Simulation summary

| Formula | Symmetry | Case | Functional | Remark | Result | experiment |
|---|---|---|---|---|---|---|
| Ag<sub>3</sub>Ti | #194 | - | MACE-MPA-0 (machine-learned potential) | - | wavenumber of the lowest-lying optical phonon at the Brillouin zone centre (negative if imaginary) 61.51 cm⁻¹ | - |
| Hf4BN3 | Pm-3m | - | DFT (r2SCAN) | - | wavenumber of the lowest-lying optical phonon at the Brillouin zone centre (negative if imaginary) 147.9 cm⁻¹ | - |
| Cd<sub>5</sub>OTe<sub>4</sub> | #119 | - | PET-OMAD-S (machine-learned potential) | - | modulus of rigidity (Hill average) 10.04 GPa; Hill-averaged Young's modulus 28.16 GPa; elastic constant C<sub>11</sub> 72.58 GPa; elastic constant C<sub>12</sub> 38.08 GPa; elastic constant C<sub>13</sub> 40.57 GPa; elastic constant C<sub>33</sub> 53.59 GPa | - |
| AlPtRhMn | #216 | - | hybrid DFT (HSE06) | - | wavenumber of the lowest-lying optical phonon at the Brillouin zone centre (negative if imaginary) 161.1 cm⁻¹ | - |
| GaIn<sub>4</sub>PAs<sub>4</sub> | #160 | - | DFT-PBEsol | - | elastic constant C<sub>44</sub> 25.67 GPa; ν (Hill average) 0.290; hardness (Vickers, empirical estimate) 4.390 GPa; polycrystalline longitudinal sound velocity 4.271 km s⁻¹; speed of sound (shear waves, polycrystal) 2.323 km s⁻¹; θ<sub>D</sub>^el 258.8 K | - |
| CsCl-type CsI | #221 | under 0.5 GPa pressure | DFT-PBEsol | - | volume per atom 44.1 Å3/atom | CsI (Pm-3m) at ambient pressure: volume = 47.62 Å³/atom (diffraction) |
| CuBaGe<sub>3</sub> | #107 | - | MACE-MPA-0 (machine-learned potential) | - | volume per atom 22.0 Å3/atom | - |
| Ni<sub>2</sub>BaAs<sub>2</sub> | #12 | - | DFT (r2SCAN) | - | electron-phonon interaction constant lambda 0.598; conduction-electron mean free path at 300 K 3.163 nm | - |
| In<sub>3</sub>Au<sub>4</sub> | #139 | - | PET-OMat-S (machine-learned potential) | - | volume per atom 21.0 Å3/atom | - |
| MnPb<sub>2</sub>O<sub>3</sub> | #71 | - | r²SCAN+rVV10 | not the ground state | volume per atom 15.3 Å3/atom | - |
| MoNaCl<sub>6</sub> | #148 | - | DFT (r2SCAN) | - | volume per atom 25.5 Å3/atom | - |
| AuCaSb | #186 | -1.2% uniaxial deformation along [1-100] | hybrid DFT (HSE06) | - | volume per atom 25.1 Å3/atom | unstrained AuCaSb (P63/mmc): volume = 23.85 Å³/atom (diffraction) |
| HfNb2V3N6 | P312 | - | DFT-PBEsol | - | total magnetic moment per atom 0.03 μ_B/atom | - |
| In<sub>5</sub>P<sub>2</sub>As<sub>3</sub> | #119 | - | PBEsol+D3(BJ) | - | calculated smallest direct gap 0.218 eV | In5P2As3 (alloy, F-43m): band gap = 0.79 eV (film, 77 K, photoluminescence) |
| Ti<sub>8</sub>CO | #225 | - | LDA+U | - | volume per atom 14.9 Å3/atom | - |
| TaScBa<sub>2</sub>O<sub>6</sub> | #87 | fixed Sr<sub>2</sub>ScTaO<sub>6</sub> cell | hybrid DFT (HSE06) | - | calculated band gap 4.76 eV | unstrained TaScBa2O6 (Fm-3m): band gap = 4.66 eV (powder, diffuse reflectance) |